Calculated properties

| compound | space group | case | theory | remark | result | expt. |
|---|---|---|---|---|---|---|
| ordered Sn0.2Si0.1Ge0.7 | Cm, #8 | neutral vacancy on the Sn sublattice (VSn) (next to 3 Ge and 1 Si), 30-atom host supercell | revTPSS | - | electronic density of states near the Fermi level (within about 0.4 eV) 0.225 states/eV per atom | - |
| Cd6SSe5 | Cm, #8 | Te-on-Se substitution (TeSe) (site 4 of 5), 1 in every 15 substituted | PET-OMAD-S (machine-learned potential) | - | substitution energy 0.48 eV | - |
| HfTiNbN3 | C2 | - | LDA | - | electronic density of states near the Fermi level (within about 0.4 eV) 0.374 states/eV per atom | - |
| AuCl | I41/amd, #141 | - | HSE06 | - | calculated energy gap 2.33 eV | - |
| TiNbN2(11-20) | P-6m2, #187 | 4.4 Å thick | PBE | - | nearest-neighbor distance averaged over all atoms 2.046 Å; film thickness (nucleus to nucleus) 2.787 Å; smallest interatomic separation 1.972 Å | - |
| HfVSe4 | P2/m | sheet, 1 layer | PBE+D3(BJ) | - | nearest-neighbor distance averaged over all atoms 2.559 Å; distance between the outermost atomic planes 3.253 Å; a 3.535 Å; unit-cell parameter b 6.143 Å | - |
| GaBP2(100) | P-4m2, #115 | 5.3 Å thick | r2SCAN+rVV10 | doubtful: it includes the strain energy of another functional's geometry | surface energy σ 1.34 J/m^2 | - |
| In2S3 | R-3c | (0001) surface, 11.7 Å film | PBEsol | - | electron affinity χ 5.94 eV | - |
| SrCuFeO3(010) | Amm2, #38 | 3.9 Å thick | PBEsol | - | nearest-neighbor distance averaged over all atoms 1.930 Å; film thickness (nucleus to nucleus) 2.510 Å; smallest interatomic separation 1.784 Å | - |
| WRu | P-6m2 | neutral Ru-on-W antisite, 36-atom cell | PBEsol | - | electronic density of states near the Fermi level (within about 0.4 eV) 0.839 states/eV per atom | - |
| In6Te4SeS | Cm, #8 | - | r2SCAN | doubtful: it includes the strain energy of another functional's geometry | formation enthalpy -0.47 eV per atom | - |
| CsLiCrO4(110) | F-43m, #216 | 14.5 Å thick | PBE | doubtful | calculated direct gap E_g,dir 2.187 eV | - |
| Ga2O3 | - | (100)-cut slab, around 12 angstroms thick, outermost gallium swapped out for aluminum | LDA | - | ionisation energy 7.09 eV | - |
| In2GaAs2Sb | P3m1, #156 | neutral vacancy on the In sublattice (VIn) (next to 3 As and 1 Sb), 24-atom supercell, referenced to the pure elements | PBEsol | - | formation enthalpy 2.45 eV | - |
| VP | - | (10-10)-cut slab, around 8 angstroms thick, outermost phosphorus swapped out for selenium | LDA | - | calculated energy gap 0.00 eV | - |
| Heusler Co2ZnGe | - | - | PBEsol | - | electronic density of states near the Fermi level (within about 0.2 eV) 0.657 states/eV per atom; Fermi velocity averaged over the Fermi surface 2.587 10⁵ m/s | - |
| TiTaNi4 | F-43m, #216 | - | PBE | - | a 6.737 Å | - |
| WMoSe4 | Pmma | neutral Mo-on-Se antisite (next to 2 Mo and 1 W), 24-atom cell | r2SCAN+rVV10 | - | M_tot per cell 2 μB; maximum spin magnetic moment on a single atom 1.702 μB | - |
| tetrarooseveltite (BiAsO4) | - | (001) surface, 11.6 Å thick | BLYP | doubtful: it includes the strain energy of another functional's geometry | surface energy σ 0.27 J/m^2 | - |
| PdSeS(010) | P21/c, #14 | 5.7 Å thick | PBE | - | calculated direct gap E_g,dir 0.762 eV | bulk PdSeS (alloy, Pbca): band gap = 0.65 eV |
| WRh3(0001) | P63/mmc, #194 | 6.5 Å thick | BLYP | - | electronic density of states near the Fermi level (within about 0.2 eV) 1.389 states/eV per atom | - |
| B3PSb2 | P3m1, #156 | neutral vacancy on the Sb sublattice (VSb) (site 1 of 2), +1% equibiaxial strain in (0001) ∥ cubic {111}, supercell size: 54 atoms | PBEsol | - | M_tot per cell 0.980 μB; maximum spin magnetic moment on a single atom 0.186 μB | - |
| stishovite (SiO2) | - | Al-on-Si substitution (AlSi), 1 in every 8 substituted | PBE+D3(BJ) | doubtful: it includes the strain energy of another functional's geometry | substitution energy 0.78 eV | - |
| Al6As4SbP | C222 | - | PET-MAD-S 1.6+D3(BJ) (machine-learned potential) | - | Hill shear modulus 39.03 GPa; VRH Young's modulus 98.18 GPa; largest normal-mode wavenumber at the simulation cell's Brillouin-zone center 416.4 cm^-1; enthalpy of mixing ΔH_mix from the I-4m2 end members Al3As2Sb and Al3As2P 7.895 meV per atom; Poisson's ratio from the Hill-averaged bulk and shear moduli 0.258; calculated Vickers hardness (empirical relation) 5.893 GPa | - |
| TeO2(010) | P212121, #19 | 4.9 Å thick | PBE | - | calculated energy gap 2.90 eV | bulk TeO2 (α, P41212): optical gap = 3.75 eV |
| 4H(b)-TaSe2 | - | - | PET-OMat-S (machine-learned potential) | doubtful: it includes the strain energy of another functional's geometry | formation enthalpy -0.79 eV per atom | - |
| ordered Ti2Sn0.5Ge0.5O6 | C222, #21 | - | AM05 | - | formation enthalpy -2.50 eV per atom | - |
| Ti3SnO8 | Immm, #71 | - | HSE06 | - | calculated largest E_g near the Fermi energy 3.309 eV; calculated energy of the lowest unoccupied state relative to the highest occupied state 3.309 eV | - |
| Hg3SSeTe(11-20) | P3m1, #156 | 8.9 Å thick | SevenNet-l3i5 (machine-learned potential) | - | surface energy σ 0.06 J/m^2 | - |
| HfSnGeSi3N8 | Pm, #6 | - | PET-MAD-S 1.6+D3(BJ) (machine-learned potential) | - | formation enthalpy -0.83 eV per atom | - |
| Ba2ScGaO4F2 | I4/mmm | - | r2SCAN+rVV10 | - | Hill shear modulus 80.51 GPa; VRH Young's modulus 202.0 GPa; enthalpy of mixing ΔH_mix from the P4/mmm end members BaGaO2F and BaScO2F -23.17 meV per atom; Poisson's ratio from the Hill-averaged bulk and shear moduli 0.254; longitudinal wave velocity of the polycrystalline aggregate 6.366 km/s; v_t (polycrystal) 3.654 km/s | - |
| Ru3Cu3Al2 | R-3m, #166 | - | AM05 | - | electronic density of states near the Fermi level (within about 0.4 eV) 0.693 states/eV per atom | - |